gas-phase dissociative ionization e⁻ + nHexNH2 → CH3CH2CH2CH2CH2CH2 + NH2⁺ + 2 e⁻, parent molecule: hexylamine | ωB97M-V//ωB97X-D3(BJ) | thermochemical threshold at 0 K 14.74 eV
α-cristobalite SiO2(101) with 4.9 single silanols per nm², reaction O-H* + SiH3(NSi2H6) → O-SiH2(NSi2H6)* + H2 (first ligand exchange), 1.63 nm² cell | RPBE//r2SCAN+rVV10 (remark: not checked against measurements) | binding energy of the reactant to the surface (negative if bound) 0.19 eV | final-state energy with the by-product desorbed, referenced to the isolated reactants -0.66 eV | energy of reaction with all products still adsorbed, relative to the isolated reactants -0.46 eV
bare Ru(0001), reaction Ru(dmbd)(CO)3 → Ru(dmbd)(CO)2* + CO* (Ru(dmbd)(CO)3 = tricarbonyl(2,3-dimethylbutadiene)ruthenium) at a full inhibitor layer of butanethiol (bound by BuSH → C4H9S* + ½ H2; 5.7 per nm²), 1.57 nm² cell | r2SCAN+rVV10 (remark: not checked against measurements; other bonds change too; the inhibitors move aside, over an unknown barrier; the top may be a constrained point on the way into the layer) | TS energy relative to separated reactants 3.16 eV
amorphous Si$_{3}$N$_{4}$ with 4.3 NH$_{2}$ and 4.3 NH per 100 Å² of surface, reaction N-[C3H7Cl2Si]* + MoO2Cl2 → N-MoOCl2(O[C3H7Cl2Si])* at a full inhibitor layer of trichloro(propyl)silane (bound by Si(nPr)Cl3 + H* → SiC3H7Cl2* + HCl; 2.6 per nm²), 1.16 nm² cell | rev-vdW-DF2//r2SCAN+rVV10 (remark: not checked against measurements; its edge-sharing tetrahedra may be unusually reactive; one patch of a glass that a learned potential made; the slab has a lower form; the top may be a constrained point on the way into the layer) | TS energy relative to separated reactants 1.80 eV | activation barrier from the adsorbed state 2.25 eV
gaseous WClBr4, name: tetrabromochlorotungsten | ωB97X-D3(BJ) | lowest Hirshfeld spin population among the bromine atoms 0.04 | highest Hirshfeld atomic spin density on any Br atom 0.07
a single Rh adatom at a B step (with a triangular microfacet), with Co in every second site of its edge, of Rh(111) | transition-state theory on PBEsol (remark: the same calculation in r2SCAN+rVV10 missed its lab check on barriers; the added element's arrangement is assumed) | rate constant k(25 °C) per path for hops along the step's lower edge 35 s⁻¹ | rate constant k(100 °C) per path for hops along the step's lower edge 4700 s⁻¹ | rate constant k(250 °C) per path for hops along the step's lower edge 1.2e+06 s⁻¹ | rate constant k(400 °C) per path for hops along the step's lower edge 2.7e+07 s⁻¹
isolated slab with 6 metal-atom layers built from bulk P42/nmc ZrO$_{2}$ in the (101) orientation, indexed on a 3.6 × 3.6 × 5.2 Å cell, 1×2 cell, bare, doped with 2 Y for Zr and 1 O vacancy per 91 Å² cell, dopants in the second cation layer | LDA on r2SCAN+rVV10 geometries (remark: not checked against measurements) | energy to dissolve bixbyite Y$_{2}$O$_{3}$ in the host and precipitate monoclinic ZrO$_{2}$ -0.588 eV per Y | E$_{vac}$ offset change vs. undoped film (dopant-side face − far face) -0.50 eV
second transition state in the aqueous cleavage of the Si-N bond of Si(NHSiH3)2(OH)-NHSiH3 (a cluster model of silicon nitride) by F⁻, 3 further explicit waters, etchant at 1 mol/L, associative path; at this point: H transfer | ωB97M-V/SMD//B3LYP-D4 | Si-N WBO (bond to leaving group) 0.50 | IAO charge on the central Si atom 1.77 e | IAO-derived partial atomic charge on the N being displaced -1.03 e
amorphous Al2O3 with 7.2 OH per nm², reaction O-H* + Ru(tmm)(CO)3 → O-Ru(CO)3(tmm·H)* (Ru(tmm)(CO)3 = tricarbonyl(trimethylenemethane)ruthenium) at a full inhibitor layer of (dimethylamino)trimethylsilane (bound by SiMe3(NMe2) + H* → SiC3H9* + C2H7N; 2.7 per nm²), 1.11 nm² cell, gas at 10 Pa | transition-state theory on r2SCAN+rVV10 (remark: not checked against measurements; one patch of a glass that a learned potential made; the product can fall back, so it assumes a further step that takes 1 s; the slab has a lower form; with estimated vibrations) | base-10 logarithm of the per-site net rate in s⁻¹ at 150 °C, assuming no competing reactions -28.9 | base-10 logarithm of the per-site net rate in s⁻¹ at 250 °C, assuming no competing reactions -26.1 | base-10 logarithm of the per-site net rate in s⁻¹ at 350 °C, assuming no competing reactions -24.2
cubic Ta [Im-3m, #229], in biaxial tension in (111), equal strains in the plane, free along its normal | GGA-PBEsol (remark: past the first instability in r2SCAN) | mean in-plane Cauchy stress at a biaxial strain of 8% 17.6 GPa | mean in-plane Cauchy stress at a biaxial strain of 10% 21.7 GPa | mean in-plane Cauchy stress at a biaxial strain of 12% 25.4 GPa | mean in-plane Cauchy stress at a biaxial strain of 14% 28.7 GPa | mean in-plane Cauchy stress at a biaxial strain of 16% 31.4 GPa | mean in-plane Cauchy stress at a biaxial strain of 18% 33.4 GPa
corundum-type Ga$_{2}$O$_{3}$ | r²SCAN | unit cell dimension a 4.996 Å | c lattice constant 13.465 Å [observed: a = 4.981, c = 13.433 Å (295 K, powder X-ray diffraction)]
monoclinic ZrO$_{2}$ [P2$_{1}$/c, #14], As-on-Zr substitution (As$_\text{Zr}$), charge 0, spin 1/2, about C1 symmetry, nucleus: Zr with 7 O at 2.04 to 2.27 Å, 3.68 Å from the atom with the most spin | PBEsol on HSE06 geometries (remark: this charge is never the stable one; the isotropic part is numerically unsure by about 3 MHz; the isotropic part lacks core polarization) | isotropic component of the ⁹¹Zr hyperfine tensor -5.68 MHz
a-InGaZnO$_{4}$ (cooling rate 270 K/ps), Ga atom (neighbours O at 1.81, 1.83, 1.89 and 1.93 Å; H at 2.04 Å; nearest metal Zn at 3.13 Å; 2.04 Å from the defect) at interstitial H (charge 0; as H on metal; nearest metals Zn at 1.8 Å, Ga at 2.0 Å, Zn at 2.7 Å, In at 3.1 Å and Ga at 3.1 Å) | LAK on r2SCAN geometries (remark: a learned potential made the glass; the structure isn't a minimum in HSE06; the isotropic part lacks core polarization; this form is never the stable one in HSE06) | ⁶⁹Ga Fermi-contact hyperfine constant -142 MHz | gallium-69 principal hyperfine value of least magnitude -131 MHz | principal ⁶⁹Ga HFCC (middle in magnitude) -144 MHz | ⁶⁹Ga hyperfine principal value (largest in magnitude) -150 MHz
gaseous AlH3(py)⁺, doublet, cation of: trihydrido(pyridine)aluminium | ωB97X-D3(BJ) | Hirshfeld atomic charge of Al 0.57 e | minimum Hirshfeld atomic charge among terminal H atoms on the central Al -0.11 e | maximum Hirshfeld charge q of an individual terminal H on the central Al atom 0.00 e | Hirshfeld charge on the pyridine ligand 0.54 e | spin population (Hirshfeld) of the aluminum atom 0.32 | minimum Hirshfeld spin population on a terminal H atom bonded to the central Al 0.00
gas-phase dissociation IrCp(C4H6) → IrCp + 1,3-C4H6, ligand: butadiene | r2SCAN-D4//ωB97X-D3(BJ) (remark: not checked against measurements) | D_0 4.70 eV
slab model of the antipolar orthorhombic Pbca HfO$_{2}$ (100) surface (free-standing, 6 cation layers), indexed on a 10.0 × 5.2 × 5.0 Å cell, with 1 × (3 O replaced by 2 N) on each face per 26 Å² cell | r2SCAN+rVV10 (remark: not checked against measurements) | (d_1,2 − d$_{bulk}$)/d$_{bulk}$ for cation planes numbered from the surface (mean over both sides of the slab) -0.7 % | (d_2,3 − d$_{bulk}$)/d$_{bulk}$ for cation planes numbered from the surface (mean over both sides of the slab) -0.7 % | (d_3,4 − d$_{bulk}$)/d$_{bulk}$ for cation planes numbered from the surface (mean over both sides of the slab) 0.4 %